First-principles data

Calculations on an atomically thin sheet of AsSbSe₂Te with DFT (LDA) (remark: doubtful) yield an electron affinity χ of 4.7 eV. With DFT-HSE06, we obtain for an atomically thin sheet of WSe₂ (remark: doubtful: the step to a band edge, which was taken from another method's bands, may not hold here) an electron affinity χ of 3.3 eV. With DFT-r2SCAN, we obtain for tetragonal ordered Li₃OBr₀.₅Cl₀.₅ in No. 123 (2 + 2 superlattice) a density of 2.656 g cm⁻³, an average nearest-neighbor distance of 2.099 Å, a lattice constant a of 3.893 Å, a unit cell dimension c of 15.60 Å, an average distance between Cl and its 12 nearest neighbours of 2.732 Å and an average distance between Br and its 12 nearest neighbours of 2.776 Å. With DFT (LDA), we obtain for a sheet of PtTe2 (two layers, parallel, Te over a deeper Te) a calculated band gap of 0.0 eV. Calculations on an atomically thin sheet of PtSe₂ (two layers, parallel, Se over Se) with PBE+D3(BJ) yield a bilayer binding energy of 0.290 J/m². With PET-OMat-S (machine-learned potential), we obtain for Pd a V/N of 15 A^3/atom. As measured, Pd (Fm-3m) has a volume of 14.71 Å³/atom (diffraction). With DFT-PBEsol, we obtain for hexagonal WAl₅ in No. 182 a V/N of 15 A^3/atom. With DFT-r2SCAN, we obtain for hexagonal ordered Hf₀.₂₅Ti₀.₂₅Zr₀.₅N in No. 187 (1 + 1 superlattice) (remark: doubtful: it includes the strain energy of another functional's geometry) an E_f of -1.9 eV/atom. With BLYP+D3(BJ), we obtain for an atomically thin sheet of ordered InSe₀.₅S₀.₅ (two layers, turned 180°, S over Se) a calculated minimum vertical band gap of 1.107 eV. Calculations on trigonal ordered Ba₀.₅Sr₀.₅PtAs₀.₅P₀.₅ in No. 164 (2 + 2 superlattice) with PET-OMat-S (machine-learned potential) yield a G_VRH of 26.04 GPa, a Young's modulus (Voigt–Reuss–Hill average) of 69.89 GPa, an elastic modulus C11 of 130.0 GPa, an elastic modulus C12 of 84.79 GPa, an elastic modulus C13 of 42.11 GPa and an elastic modulus C33 of 92.39 GPa. With DFT-PBEsol, we obtain for orthorhombic Al₃PSb₂ in No. 44 a calculated band gap of 0.8 eV. Calculations on a sheet of Bi2SeTe2 (two layers, parallel, Te over Se) with PBE+D3 yield a calculated band gap of 0.5 eV. Calculations on trigonal ordered Mo₀.₅W₀.₅S₀.₅Se₁.₅ in No. 156 (1 + 1 superlattice) with GW (G0W0@PBE) yield a calculated band gap of 1.1 eV. Calculations on Ti2TaNbCu4 in P4/mmm with rSCAN (remark: doubtful) yield a D(E) averaged from about 0.4 eV below to about 0.4 eV above EF of 0.947 states/eV per atom. With DFT-r2SCAN, we obtain for hexagonal CrN in No. 194 a D(E) averaged from about 0.4 eV below to about 0.4 eV above EF of 0.574 states/eV per atom. Calculations on hexagonal Mn₃Fe₃SnGe in No. 187 (1 + 1 superlattice) with SCAN yield a magnetization M of 1.8 μ_B/atom. With PBE+D3(BJ), we obtain for an atomically thin sheet of WS₂ (two layers, turned 180°, S over S) a calculated minimum vertical band gap of 1.936 eV. With DFT-PBE, we obtain for Ti4Ag2LiCu in P4mm (2 + 2 superlattice) a density of 5.925 g cm⁻³, an average nearest-neighbor distance of 2.759 Å, a lattice constant a of 2.898 Å, a unit cell dimension c of 31.89 Å, an average distance between Cu and its 14 nearest neighbours of 2.933 Å and an average distance between Li and its 14 nearest neighbours of 3.104 Å. Calculations on CdI2-type HfSe₂ with PBE+D3(BJ) yield an elastic modulus C44 of 14.77 GPa and a Poisson's ratio (Hill) of 0.205. Calculations on orthorhombic ordered AgIn₀.₅Ga₀.₅Se₂ in No. 17 (2 + 2 superlattice) with DFT-PBEsol yield an E_f of -0.4 eV/atom. With PET-OMat-S (machine-learned potential), we obtain for TaNbCN in Pma2 (2 + 2 superlattice) a bulk modulus B0 of 309 GPa. With r2SCAN+rVV10, we obtain for ZrTi2VSi2Ge2 in Pmmm (2 + 2 superlattice) a D(E) averaged from about 0.4 eV below to about 0.4 eV above EF of 0.551 states/eV per atom. Calculations on monoclinic ordered NiGe₀.₅Si₀.₅ in No. 11 with MACE-MPA-0 (machine-learned potential) yield an E_f of -0.4 eV/atom. With MACE-MPA-0 (machine-learned potential), we obtain for Sn2STe in Pm an E_f of -0.3 eV/atom. With GW (G0W0@PBEsol), we obtain for hexagonal ordered W₀.₅Mo₀.₅S₂ in No. 187 a calculated band gap of 1.3 eV. When W0.5Mo0.5S2 (alloy, P63/mmc) is measured, the band gap is 1.4 eV (photoluminescence at ambient conditions). With DFT-PBE, we obtain for rhombohedral Li₂NbBiO₆ in No. 155 (2 + 2 superlattice) an average electron effective mass of 0.61 m_e. Calculations on CdPbHg2Se4 in P3m1 (1 + 1 superlattice) with DFT-PBEsol yield a density of 6.951 g cm⁻³, an average nearest-neighbor distance of 2.682 Å, a lattice constant a of 4.359 Å, a unit cell dimension c of 15.05 Å, an average distance between Cd and its 4 nearest neighbours of 2.648 Å and an average distance between Pb and its 4 nearest neighbours of 2.935 Å. Calculations on monoclinic ordered Mg₀.₂₅Cd₀.₂₅Zn₀.₅O in No. 6 (1 + 1 superlattice) with SevenNet-l3i5 (machine-learned potential) yield a bulk modulus B0 of 114 GPa. Calculations on trigonal GeSSe in No. 156 with DFT (LDA) yield a G_VRH of 22.63 GPa, a Young's modulus (Voigt–Reuss–Hill average) of 58.61 GPa, an elastic modulus C11 of 131.3 GPa, an elastic modulus C12 of 45.31 GPa, an elastic modulus C13 of 34.57 GPa and an elastic modulus C33 of 36.56 GPa. Calculations on orthorhombic TlPbI₃ in No. 63 with DFT-PBEsol yield a V/N of 40 A^3/atom. Experiment gives it a volume of 40.81 Å³/atom (diffraction). Calculations on rhombohedral ordered Na₀.₅Li₀.₅NbO₃ in No. 146 (1 + 1 superlattice) with PET-OMAD-S (machine-learned potential) yield a V/N of 11 A^3/atom. With PET-OMAD-S (machine-learned potential), we obtain for CuGaSeS in I212121 (3 + 3 superlattice) a V/N of 20 A^3/atom.